Simulation summary

compound & symmetry & experimental value & method & result \\
\hline
InBiSbO6 & P42nm & - & DFT-r2SCAN & ρ × λ (worst axis) 137 ×10⁻¹⁶ Ω m² \\
Au4Mg & I4/m & - & DFT-r2SCAN & interband imaginary permittivity ε″ at 3 eV 7.0; interband imaginary permittivity ε″ at 5 eV 4.1 \\
Al2RhSc3 & P4/mmm & - & DFT-r2SCAN & ρ × λ (worst axis) 25.5 ×10⁻¹⁶ Ω m² \\
TbInO3 & P63cm & - & r2SCAN shifted to the HSE06 gap & index of refraction at 589 nm for light polarized perpendicular to the c-axis 1.99; c-axis refractive index at 589 nm 2.01 \\
GaGeTe3 & Cmc21 & - & r2SCAN+rVV10 & 4s-projected local density of states at the Fermi level per eV per gallium atom 0.011; 4p-projected local density of states at the Fermi level per eV per gallium atom 0.050; 4s-projected local density of states at the Fermi level per eV per germanium atom 0.34; 4p-projected local density of states at the Fermi level per eV per germanium atom 0.081; 5s-projected local density of states at the Fermi level per eV per tellurium atom 0.009; 5p-projected local density of states at the Fermi level per eV per tellurium atom 0.58 \\
TaY3O7 & C2221 & - & r2SCAN shifted to the HSE06 gap & direct absorption edge (α = 1 μm⁻¹) 5.55 eV; computed optical absorption onset relative to Eg 0.37 eV; direct absorption edge (α = 10 μm⁻¹) 5.92 eV; α at 589 nm (direct transitions only) 0.00 per μm; ideal solar cell efficiency η (thickness L = 0.5 μm, direct absorption) 0.0 % \\
AlFeLa2 & Cm & - & DFT-r2SCAN & density of states at the Fermi level 0.47 per eV per atom \\
C3H4CdIN3S & P21/c & - & r2SCAN+rVV10 & mean Bader atomic volume of cadmium 20.3 Å3; mean Bader atomic volume of carbon 8.6 Å3; mean Bader atomic volume of nitrogen 12.9 Å3; mean Bader atomic volume of hydrogen 6.6 Å3; mean Bader atomic volume of sulfur 31.1 Å3; mean Bader atomic volume of iodine 53.9 Å3 \\
spinel Co2NiS4 & - & - & DFT-r2SCAN & EFG asymmetry parameter η at the S site 0.00; magnitude of the S quadrupole coupling constant 0.611 MHz; highest pure quadrupole resonance frequency of sulfur 0.306 MHz \\
CuPt2Y & P4/mmm & - & DFT-r2SCAN & Pt–Cu nearest-neighbor distance 2.85 Å; Y–Pt nearest-neighbor distance 2.85 Å \\
IrRh2W & Cmcm & - & DFT-r2SCAN & cell volume per atom 14.2 Å³/atom \\
SrCaZr2O6 & Cmmm & - & DFT-r2SCAN & 44 component of the elastic stiffness tensor in Voigt notation 99.6 GPa; 55 component of the elastic stiffness tensor in Voigt notation 87.3 GPa; 66 component of the elastic stiffness tensor in Voigt notation 73.9 GPa \\
Al2BaSi2 & Cmcm & - & DFT-r2SCAN & interband imaginary permittivity ε″ at 3 eV 23; interband imaginary permittivity ε″ at 5 eV 6.7 \\
PdHgCs2Cl6 & I4/mmm & volume = 30.03 Å³/atom (diffraction) & r2SCAN+rVV10 & cell volume per atom 28.9 Å³/atom \\
LuLaO2 & R-3m & - & DFT-r2SCAN & rigidity modulus 96.2 GPa; Young's modulus 232 GPa; Poisson ratio (ν) 0.20; mass per unit volume 9.54 g/cm^3; B 129 GPa; universal anisotropy index A^U 0.15 \\
AgCa2Si2 & C2/m & - & DFT-r2SCAN & CIELAB lightness L* 71; CIE a* -1; b* coordinate in CIELAB colour space -4; C*ab 4 \\
Cu6LaSr2 & P6/mmm & - & DFT-r2SCAN & ρ × λ (worst axis) 16.4 ×10⁻¹⁶ Ω m² \\
SnNiBi2O6 & P21/c & - & r2SCAN+U & magnetic moment 0.00 μ_B/atom \\
ScAcK2Te4 & P2/m & - & r2SCAN+rVV10 shifted to the HSE06 gap & computed optical absorption onset relative to Eg 0.50 eV; direct absorption edge (α = 10 μm⁻¹) 2.61 eV; α at 589 nm (direct transitions only) 0.18 per μm; ideal solar cell efficiency η (thickness L = 0.5 μm, direct absorption) 13.5 % \\
Bi2CuMnS5 & Cmc21 & - & DFT-r2SCAN & magnetisation μ0M 0.23 T; spin polarization of the density of states at the Fermi level 100 % \\
Na3B6O10Br & Pnma & - & DFT-r2SCAN & mean atoms-in-molecules (AIM) charge on Na 0.90 e; mean atoms-in-molecules (AIM) charge on B 2.44 e; mean atoms-in-molecules (AIM) charge on O -1.65 e; mean atoms-in-molecules (AIM) charge on Br -0.84 e \\
UGe3S6 & P21/m & - & r2SCAN+rVV10 & formation energy -0.71 eV/atom \\
InY6La & P4/mmm & - & DFT-r2SCAN & mean Bader atomic volume of lanthanum 38.1 Å3; mean Bader atomic volume of yttrium 28.0 Å3; mean Bader atomic volume of indium 46.3 Å3 \\
Ca3Pd5Zn2 & P4/mbm & - & DFT-r2SCAN & 4d-projected electron count per Pd site in the occupied bands 9.6; palladium 4d band centre (filled states only, Fermi level at zero) -2.89 eV; 3d-projected electron count per Zn site in the occupied bands 10; zinc 3d band centre (filled states only, Fermi level at zero) -7.49 eV \\